We ran r²SCAN on MoS$_5$Zr in I4mm (at p = 6 GPa) and found that its density of states within about 0.2 eV of the Fermi energy is 0.408 states/eV per atom.
We ran PET-MAD-S 1.6 (machine-learned potential) on Ag$_{10}$BaLa in Pmmm and found that its V/N is 22.4 Å³ per atom.
We ran MACE-MPA-0 (machine-learned potential) on Co3S4 in Fd-3m (-0.75% uniaxial strain along [001]) and found that its V/N is 14.2 Å³ per atom. As measured, unstrained Co3S4 (Fd-3m) has a volume of 14.84 Å³/atom (diffraction).
When ordered SnSe$_{0.5}$Te$_{0.5}$ in R$\bar{3}$m is calculated with PET-OMat-S (machine-learned potential), the V/N is 30.2 Å³ per atom.
When RbLiTa2O6 in R32 (on the lattice of KLiTa2O6) is calculated with GGA-PBE, the mean NN distance is 2.095 Å and the ⟨d⟩ from the Rb site to its 12 NNs is 2.803 Å.
We ran GGA-PBEsol on Na in Im-3m and found that its density of states within about 0.2 eV of the Fermi energy is 0.462 states/eV per atom, its Fermi-surface average of v$_F$ is 10.58 10⁵ m/s, its polarization-averaged intraband plasma energy is 6.025 eV and its product of resistivity and electron mean free path, averaged over directions is 14.01 10⁻¹⁶ Ω m². Experiment gives it a plasma energy of 5.91 eV (from optical plasma edge, core polarisation neglected).
When ordered In$_{0.6}$Al$_{0.4}$As in R3m (-1% (0001) biaxial strain) is calculated with r²SCAN, the V/N is 25.8 Å³ per atom.
When Cd$_2$Ge$_2$Sr in I4/mmm is calculated with r²SCAN, the V/N is 24.0 Å³ per atom. When Cd2Ge2Sr (I4/mmm) is measured, the volume is 24.18 Å³/atom (diffraction).
When Ru2Cl3Br3 in Amm2 (+2% uniaxial strain along [100]) is calculated with rev-vdW-DF2, the maximum distance from Ru to its first-shell neighbors is 2.491 Å and the strain averaged over the two transverse directions is -0.457 %.
When V2SiN2S2 in P-6m2 (-0.8% biaxial strain in the (0001) plane) is calculated with GGA-PBE, the strain energy is 2.421 meV atom⁻¹ and the avg. in-plane stress (+ = tension) is -4.032 GPa.
We ran PBE+D3 on ordered InP$_{0.8}$As$_{0.2}$ in R3m (+3% equibiaxial strain in (0001), other strain components zero) and found that its strain energy is 20.10 meV atom⁻¹ and its avg. in-plane stress (+ = tension) is 3.746 GPa.
When GeHfN$_8$Si$_3$Sn in Pm is calculated with GGA-PBEsol (remark: doubtful), the m$_h$* (harmonic average over directions) is 1.577 m_e.
We ran GGA-PBEsol on MoPt$_2$Si$_3$ in Pmc2$_1$ (+1% strain applied along the [100] axis) and found that its density of states within about 0.4 eV of the Fermi energy is 0.210 states/eV per atom, its strain energy is 1.073 meV atom⁻¹ and its uniaxial stress (+ tensile, − compressive) is 2.297 GPa.
We ran GGA-PBE on CNTaV in P4/mmm and found that its density of states within about 0.2 eV of the Fermi energy is 0.569 states/eV per atom and its Fermi-surface average of v$_F$ is 5.074 10⁵ m/s.
We ran PET-OMat-S (machine-learned potential) on Ge$_6$S$_3$Se$_2$Te in P2/m and found that its V/N is 22.5 Å³ per atom.
When magnesium selenate (MgSeO$_4$) in Cmcm (+3% (001) biaxial strain) is calculated with PBEsol+D3(BJ), the calculated minimum vertical band gap is 2.336 eV.